Lattice constant a, by material and method

UV2O6 (P-31m). Calculations give 4.927 Å with GGA-PBEsol. Experiment gives 4.986 Å (diffraction).

sudburyite (PdSb) (P63/mmc). Calculations give 4.086 Å with GGA-PBEsol, 4.137 Å with GGA-PBE and 4.063 Å with LDA. Experiment gives 4.077 Å (powder XRD).

alpha-LiAlO2. Calculations give 2.803 Å with GGA-PBEsol, 2.825 Å with GGA-PBE and 2.795 Å with r²SCAN. Experiment gives 2.799 Å and 2.801 Å (α, NaHF2 type).

pyrite CuS2. Calculations give 5.72 Å with GGA-PBEsol, 5.821 Å with GGA-PBE and 5.657 Å with LDA. In the lab it is 5.79 Å (cubic, synthesised at high pressure) and 5.789 Å (diffraction).

Fe2P-type Pt2Ge (P-62m). Calculations give 6.721 Å with r²SCAN, 6.769 Å with GGA-PBEsol and 6.581 Å with HSE. Experiment gives 6.683 Å (Fe2P type), 6.68 Å (Fe2P type) and 6.67 Å (C22).

Ti3NiS6 (P-31c). Calculations give 5.882 Å with r²SCAN. Experiment gives 5.88 Å (diffraction).

SrCu2Sb2 (P4/nmm). Calculations give 4.594 Å with GGA-PBE, 4.524 Å with GGA-PBEsol and 4.566 Å with r²SCAN. In the lab it is 4.516 Å (CaBe2Ge2-type tetragonal, 300 K, powder XRD).

U2N2Te (I4/mmm). Calculations give 3.829 Å with GGA-PBEsol. Experiment gives 3.963 Å ((Na,Bi)2O2Cl type).

ScSi2 (P6/mmm). Calculations give 3.996 Å with r²SCAN and 4.004 Å with GGA-PBEsol. Experiment gives 3.66 Å (diffraction) and 3.662 Å (diffraction).

Zn2TiO4 (P4322). Calculations give 6.011 Å with r²SCAN and 6.005 Å with HSE. Measurements give 6.007 Å (powder XRD) and 5.993 Å (diffraction).

Ni (Fm-3m). Calculations give 3.463 Å with GGA-PBEsol, 3.478 Å with r²SCAN and 3.509 Å with PBE0. Measurements give 3.52 Å (cubic, 300 K) and 3.517 Å (fcc).

Cs2SbCl6 (I41/amd). Calculations give 10.34 Å with GGA-PBEsol. Experiment gives 10.465 Å (powder neutron diffraction).